Simulation summary

Within HSE06, Mg₂Zn₃S₂Te₃ [R3m] is found to have a calculated band gap Eg of 1.63 eV.
Within TM, silver tantalate [C2/m] is found to have a calculated band gap Eg of 1.76 eV.
Within DD-RSH-CAM, scheelite-type YVO4 [I41/a] is found to have a calculated band gap Eg of 5.80 eV. Experimentally, YVO4 (zircon, I41/amd) has a band gap of 3.8 eV (single crystal, optical absorption and reflectance).
Within HSE06, M-diniobium pentoxide (uniaxial strain ∥ [110]: -2%) is found to have a calculated band gap Eg of 2.75 eV. Experimentally, unstrained Nb2O5 (amorphous) has a band gap of 3.4 eV.
Fe₃Sn [P6₃/mmc] (uniaxial strain ∥ [11̄00]: +1%) was studied in mBEEF, where its calculated band gap Eg equals 0.00 eV.
Within HSE06, Sb [P4/mmm] is found to have a calculated band gap Eg of 0.00 eV. In the lab, Sb (amorphous) shows a band gap of 0.1 eV.
Within HSE06, Mg₄NiPtS₈ [C2/m] (uniaxial strain ∥ [100]: -0.8%) is found to have a calculated band gap Eg of 0.00 eV.
Sr₃Bi₂Se₆ [R3̄m] (uniaxial strain ∥ [11̄00]: +1.2%) was studied in HSE06+D3(BJ), where its calculated band gap Eg equals 1.23 eV.
TiSnPtS₆ [P3m1] (constrained to the ZrSnPtS₆ lattice) was studied in rev-vdW-DF2, where its calculated band gap Eg equals 0.22 eV.
Within HSE12s, CaCoGe [P4/nmm] (pressure: 9 GPa) is found to have a calculated band gap Eg of 0.00 eV.
Within HSE06, NaHCl₂ [Pnnm] (uniaxial strain ∥ [010]: +1.5%) is found to have a calculated band gap Eg of 6.86 eV.
Within HSE06, CsCo₂Se₂ [I4/mmm] is found to have a calculated band gap Eg of 0.00 eV.
Within PBEsol+DMFT, Pb₂NiF₆ [P3̄m1] is found to have a calculated band gap Eg of 6.03 eV.
zinc monoxide [P3m1] ((0001) biaxial strain, ε = +3.6%) was studied in r²SCAN+D3(BJ), where its calculated band gap Eg equals 1.16 eV. When unstrained ZnO (hexagonal) is measured, the band gap is 3.3 eV (298 K, direct, approximate).
Sb₂Ga₃P₄As [R3m] was studied in HSE06, where its calculated band gap Eg equals 0.00 eV.
CrNbO₃ [R3̄c] was studied in HSE06, where its calculated band gap Eg equals 0.00 eV.
Within PBE0, Cs3H2F [Immm] is found to have a calculated band gap Eg of 4.54 eV.
A freestanding sheet of B₂NP (constrained to the B₂NAs lattice) was studied in r²SCAN, where its calculated band gap Eg equals 2.05 eV.
Within HSE06, CaPbSn₂Te₄ [P2/m] is found to have a calculated band gap Eg of 0.88 eV.
CH5NSe2 [Pc] (at 4 GPa) was studied in HSEsol, where its calculated band gap Eg equals 1.41 eV.
Within HSE12s, CsHgNO₃Cl₂ [P6₃/mmc] ((101̄0) biaxial strain, ε = +1%) is found to have a calculated band gap Eg of 5.28 eV. In the lab, unstrained CsHgNO3Cl2 (P63/mmc) shows a band gap of 3.1 eV.
La2GeCl2 [R-3m] (+1.6% biaxial strain in the (0001) plane) was studied in rSCAN, where its calculated band gap Eg equals 0.71 eV.
Within r²SCAN+D3(BJ), PNO₂F₆ [C2/m] (remark: doubtful) is found to have a calculated band gap Eg of 3.97 eV.
γ-molybdenum monocarbide (uniaxial strain ∥ [11̄00]: -1%) was studied in LDA, where its calculated band gap Eg equals 0.00 eV. Measurements on unstrained MoC (NaCl type, Fm-3m) find a band gap of 0 eV (a metal, no gap).